With MACE-MPA-0 (machine-learned potential), we obtain for a (100)-oriented surface of Pd$_4$S in P$\bar{4}$2$_1$c, No. 114 (d$_{slab}$ = 5.1 Å) a surface energy of 0.86 J m⁻².
Calculations on a 2D form of Pt$_4$SeS$_7$ in P3m1, No. 156 (number of layers: 2) with PET-OMat-S+D3(BJ) (machine-learned potential) yield a cleavage energy E$_{cl}$ of 0.64 J m⁻².
With LAK, we obtain for SiC in Cm, No. 8 an electronic DOS in a window of about ±0.4 eV centered on the Fermi energy of 0.103 states/eV per atom.
Calculations on the point defect C$_\text{N}$ (next to 6 Zr) in HfZr$_3$N$_4$ in Pm$\bar{3}$m, No. 221 (1/32 substitution) with DFT (PBEsol) (remark: doubtful) yield a substitution energy of 1.93 eV.
Calculations on a (100)-oriented surface of LaCuOSe in P4/nmm, No. 129 (d$_{slab}$ = 8.0 Å) with hybrid DFT (HSE06) yield a CBM depth below vacuum of 1.85 eV.
Calculations on a 2D form of ZrSSe in P3m1, No. 156 (number of layers: 5) with DFT (r2SCAN) (remark: doubtful) yield a CBM depth below vacuum of 5.15 eV.
With DFT (PBEsol), we obtain for the point defect S$_\text{N}$ (next to 3 In and 3 Sc) in Sc$_3$InN$_4$ in R$\bar{3}$m, No. 166 (1/16 substitution) a unit cell dimension a of 3.227 Å, a lattice parameter c of 31.53 Å, a ⟨d$_{NN}$⟩ (dopant site, 6-fold coordination) of 2.447 Å and a per-atom volume change ΔV/V$_0$ of 3.182 %.
Calculations on Bi$_2$Te$_3$ in R$\bar{3}$m, No. 166 with PET-OMAD-S+D3(BJ) (machine-learned potential) yield a formation enthalpy of -0.22 eV per atom. When it is measured, the formation enthalpy is -18.7 kcal/mol (rhombohedral, 298 K).
With rev-vdW-DF2, we obtain for Hf$_3$ZrS$_5$Se$_3$ in Pm, No. 6 a m$_e$* of 0.46 m₀.
Calculations on a (110)-oriented surface of HfTiO$_4$ in I4$_1$md, No. 109 (d$_{slab}$ = 9.4 Å) with MACE-MPA-0 (machine-learned potential) yield a surface energy of 0.80 J m⁻².
With DFT (PBEsol), we obtain for the point defect H$_\text{i}^{0}$ in W$_2$GeSi$_3$ in Cmmm, No. 65 (supercell of 24 atoms) an electronic DOS in a window of about ±0.4 eV centered on the Fermi energy of 0.170 states/eV per atom.
With RPBE+D3, we obtain for R8 Sn a calculated VBM–CBM gap of 0.00 eV. Experiment gives Sn (α (gray tin)) a band gap of 0.0 eV.
Calculations on the (11-20) surface of GaAlPSb in R3m (4.1 Å film) with DFT (PBE) yield a surface energy of 0.42 J m⁻².
Calculations on a neutral Al vacancy (site 1 of 4) in In2Al2AsSb3 in Pm (32-atom cell, from the pure elements) with DFT (PBE) (remark: doubtful) yield a formation energy E$_f$ of 2.15 eV.
Calculations on the (100) surface of Zr2Ti2NbN5 in C2/m (17.9 Å film) with DFT (PBEsol) yield a surface energy of 2.75 J m⁻².
Calculations on a neutral S-on-Se antisite in HfSSe in P3m1 (under +1% of biaxial strain in the (0001) plane, 27-atom cell) with HSE06@PBE yield a calculated largest gap near E$_F$ of 1.577 eV and a calculated energy of the lowest unoccupied state relative to the highest occupied state of 1.577 eV.
Calculations on MgCdSnGeO$_6$ in R3, No. 146 with MACE-MPA-0 (machine-learned potential) yield a Debye temperature from elastic constants of 540.2 K.
Calculations on the point defect As$_\text{Te}$ in altaite (PbTe) (1/16 substitution) with DFT (r2SCAN) (remark: doubtful) yield a substitution energy of 1.39 eV.
With DFT (PBE), we obtain for a (110)-oriented surface of Co$_2$FeAl in Fm$\bar{3}$m, No. 225 (d$_{slab}$ = 8.0 Å) a net magnetization of 1.18 μ_B/atom.
With PW91, we obtain for FeCoPtNi$_9$ in P3m1, No. 156 a net magnetization of 0.88 μ_B/atom.
Calculations on the point defect O$_\text{P}$ in zincblende BP (1/27 substitution) with DFT (r2SCAN) yield a unit cell dimension a of 4.517 Å, a ⟨d$_{NN}$⟩ (dopant site, 4-fold coordination) of 1.907 Å and a per-atom volume change ΔV/V$_0$ of -0.977 %.
With DFT (PBE), we obtain for SiO$_2$ in P6$_2$22, No. 180 (remark: doubtful: it includes the strain energy of another functional's geometry) a formation enthalpy of -2.68 eV per atom. Measurements on SiO2 (alpha, P3121) find a formation enthalpy of -910.94 kJ/mol, or -3.1471 eV/atom (298 K).
Calculations on a (0001)-oriented surface of GaAlO$_3$ in R$\bar{3}$, No. 148 (d$_{slab}$ = 17.9 Å) with PBE+D4 yield a calculated VBM–CBM gap of 3.54 eV. As measured, GaAlO3 (alloy, R-3c) has a band gap of 6.45 eV (film, XPS energy-loss onset).
Calculations on B1 CaTe with PET-OMAD-S (machine-learned potential) yield a formation enthalpy of -1.66 eV per atom. In experiments on it, the formation enthalpy is -272.1 kJ/mol.